{"formula": "tetragonal W₂S₅O", "sg": "I4/mmm, no. 139", "xc": "PET-MAD-S 1.6 (machine-learned potential)", "cell volume per atom [Å³/atom]": 23.1}
{"formula": "CsPbI2Cl", "sg": "P4/mmm", "xc": "PET-OMAD-S (machine-learned potential)", "cell volume per atom [Å³/atom]": 44.0}
{"formula": "CdHgSSe", "sg": "P3m1", "xc": "Stillinger-Weber (force field)", "cell volume per atom [Å³/atom]": 26.4}
{"formula": "stishovite (SiO2)", "sg": "P42/mnm", "observed": "volume = 7.76 Å³/atom (diffraction)", "xc": "BKS (force field)", "cell volume per atom [Å³/atom]": 7.6}
{"formula": "trigonal Hf₃ZrSe₈", "sg": "P3̄m1, no. 164", "xc": "MACE-MPA-0+D3(BJ) (machine-learned potential)", "cell volume per atom [Å³/atom]": 24.1}
{"formula": "YScN2", "sg": "C2/m", "xc": "PET-MAD-S 1.6 (machine-learned potential)", "cell volume per atom [Å³/atom]": 13.1}
{"formula": "B27 titanium monosilicide", "xc": "GGA-PBE", "cell volume per atom [Å³/atom]": 14.9}
{"formula": "tetragonal MoNi", "sg": "P4/nmm, no. 129", "xc": "GGA-PBE", "cell volume per atom [Å³/atom]": 13.4}
{"formula": "monoclinic Ti₂N₂O", "sg": "Cc, no. 9", "xc": "GGA-PBEsol", "cell volume per atom [Å³/atom]": 10.3}
{"formula": "rhombohedral InGaAsBi", "sg": "R3m, no. 160", "xc": "PET-OMat-S (machine-learned potential)", "cell volume per atom [Å³/atom]": 31.5}
{"formula": "TiO2(B)", "sg": "C2/m", "observed": "TiO2 (P42/mnm): volume = 10.40 Å³/atom (diffraction)", "xc": "GGA-PBE", "cell volume per atom [Å³/atom]": 12.2}
{"formula": "Bi2O2Se", "sg": "I4/mmm", "observed": "volume = 18.49 Å³/atom (diffraction)", "xc": "SevenNet-l3i5 (machine-learned potential)", "cell volume per atom [Å³/atom]": 19.1}